Computed values

Formula; Space group; System; Method; Remark; Calculated band gap [eV]; experiment
(NO)(BF4); No. 19; -; r²SCAN+rVV10; -; 3.40; -
TiO2; R-3; -; HSE06+D3; -; 4.46; TiO2 (phase not stated): band gap 3.03 eV (0 K, direct)
RuCO3; No. 167; -; HSE06+D3; -; 2.95; -
orthorhombic ZnSiN2; Pna21; -; HSE06; -; 4.85; -
Bi3ScS6; No. 148; -; HSE06; -; 2.35; -
InGaTe5; No. 82; start: r²SCAN; GW (G₀W₀@r²SCAN); -; 1.60; -
LuV(BO3)2; R-3; -; HSE06; -; 3.38; -
Cu2AuTaTe4; No. 111; -; HSE06; -; 1.46; -
MgPd4Al3; No. 139; -; r²SCAN; -; 0.00; -
GeNb2O6; No. 60; -; HSE06; -; 3.21; -
ScGeTaN4; No. 76; -; HSE06; -; 0.77; -
K4Pr2Se3S4; No. 3; -; HSE06; 4f levels left out; 1.65; -
Ag2ZnSnS4; No. 121; -; HSE06; -; 1.34; -
AgIn5S8; No. 216; -; r²SCAN; -; 0.45; AgIn5S8 (alloy, Fd-3m): band gap 1.9 eV (20 K, optical absorption edge)
HgBe4TeSe3; P3m1; -; HSE06; -; 0.00; -
Ag2AuSn5P6; No. 121; -; r²SCAN; -; 0.77; -
Cs2HfTaON3; No. 61; -; r²SCAN; -; 2.93; -
Li6CuB4O10; No. 2; -; r²SCAN+U; -; 2.61; -
Na2CdSiO4; No. 7; -; r²SCAN; -; 3.04; -
Re3Ru2OsB9; No. 160; -; HSE06; -; 0.00; -
(NO)(PF6); No. 8; -; HSE06+D3; -; 4.67; -
TlBiS4; Pcca; -; r²SCAN+rVV10; -; 0.54; -
Cd2Zn3InGa4As5S5; No. 6; -; r²SCAN; -; 0.76; -
r-BS; R-3m; -; HSE06; -; 2.95; optical gap 3.1 eV (rhombohedral (r-BS), powder, absorption onset at 400 nm, p-type, UV-vis absorption)